First-principles data

At the DFT-HSE06 level, Mg₅ZnS₂Te₄ [P3m1] (biaxially strained by +1.2% in the (0001) plane) (remark: without LO-TO splitting) shows a top optical phonon of 371 cm⁻¹.
According to DFT-PBEsol, NiSn [Pm-3m] has a computed band gap of 0.00 eV.
At the PBEsol+D3(BJ) level, Ba₂BeN₂ [I4/mmm] (ε_[100] = -0.75%, uniaxial) (remark: doubtful) shows a static permittivity of 37.8.
According to DFT-HSE06, Y₂AlInI₈ [P1̄] has a computed smallest direct gap of 1.486 eV.
According to DFT-r2SCAN, NaZr₂SbTe₂ [R3̄m] has a lowest optical phonon at the zone centre (negative if imaginary) of 74.28 cm⁻¹.
According to DD-r²SCANH, CdMgZnSSe₂ [Cc] (ε_[010] = -1.5%, uniaxial) has a computed smallest direct gap of 3.301 eV.
When unstrained RuAl (Pm-3m) is measured, the resistivity is 14.3 μΩ cm (polycrystal, 300 K, van der Pauw). At the DFT-PBEsol level, B2 RuAl [Pm3̄m] (ε_[111] = -4.5%, uniaxial) shows a lowest optical phonon at the zone centre (negative if imaginary) of 307.2 cm⁻¹, a resistivity from phonons at 300 K (in the basal plane) of 6.742 μΩ cm, a resistivity from phonons at 300 K (along c) of 6.265 μΩ cm, an electron-phonon coupling constant λ of 0.365 and an electrons' mean free path at 300 K of 8.946 nm.
At the DFT-HSE06 level, Cd₂MgS₂Te [I4̄m2] shows a density of 4.453 g/cm³, a mean distance to the nearest neighbour of 2.566 Å, a lattice constant a of 4.301 Å, a lattice constant c of 17.77 Å and a mean distance from the Mg site to its 4 nearest neighbours of 2.484 Å.